DFT results

Ba3Zn2As4 (space group C2/m) was studied in r²SCAN, where its cell volume per atom equals 28.2 Å3/atom. When it is measured, the volume is 28.08 Å³/atom (296 K, diffraction).

AlMgLi2NaS4 (space group Cc) was studied in r2SCANh, where its cell volume per atom equals 19.4 Å3/atom.

Within r2SCAN+U, tetragonal bismuth ferrite is found to have a cell volume per atom of 13.3 Å3/atom. When BiFeO3 (R3c) is measured, the volume is 12.47 Å³/atom (295 K, diffraction).

Within r²SCAN, BaCuNiO3 (space group P-1) is found to have a cell volume per atom of 14.7 Å3/atom.

Within r2SCAN+U, Co4ZnSiO8 (space group Imm2) is found to have a cell volume per atom of 9.7 Å3/atom.

Within r²SCAN, IrRhLiSb (space group P4/nmm) (no spin) is found to have a cell volume per atom of 14.5 Å3/atom.

Within r2SCAN+U, Fe4BaNaO8 (space group P-31m) is found to have a cell volume per atom of 13.9 Å3/atom.

Within r2SCAN+U, Co2AgF6 (space group P1) is found to have a cell volume per atom of 13.0 Å3/atom.

Ba3P2Se8 (space group C2/c) was studied in r2SCAN+rVV10, where its cell volume per atom equals 29.3 Å3/atom.

lithium thioantimonate (space group Pmn21) was studied in GGA-PBE, where its cell volume per atom equals 22.4 Å3/atom.

Within r2SCAN+rVV10, HgAg2SiPo4 (space group I-4) is found to have a cell volume per atom of 34.3 Å3/atom.

Within GGA-PBEsol, Mn3Cd2O8 (space group C2/m) is found to have a cell volume per atom of 11.1 Å3/atom. In experiments on Mn3Cd2O8 (C2/m), the volume is 11.22 Å³/atom (diffraction).